Simulation summary

When BaLaAu (P6$_3$/mmc) is calculated with r2SCAN+rVV10, the volume is 32.0 Å³/atom.

In experiments on AuPS4 (P-1), the volume is 26.50 Å³/atom (diffraction). When AuPS$_4$ (C2) is calculated with optB86b-vdW, the volume is 24.0 Å³/atom.

When Cs$_2$Ba$_8$Pt$_3$Au$_7$ (Amm2) is calculated with DFT (PBE), the volume is 34.6 Å³/atom.

In experiments on La2MoO6 (I-42m), the volume is 14.85 Å³/atom (diffraction). We ran r2SCAN+U on La$_2$MoO$_6$ (I-42m) and found that its volume is 16.6 Å³/atom.

We ran HSE06+D3 on Sc$_{16}$Sn$_4$O$_{19}$F$_{18}$ (P1) and found that its volume is 11.8 Å³/atom.

We ran r2SCAN+rVV10 on ZrSe$_2$ (Fd-3m) and found that its volume is 26.0 Å³/atom.

When CsCu$_4$Au$_6$ (P4/mmm) is calculated with DFT (PBE), the volume is 19.9 Å³/atom.

We ran r2SCAN+rVV10 on WTc2Ge (Fm-3m) and found that its volume is 14.4 Å³/atom.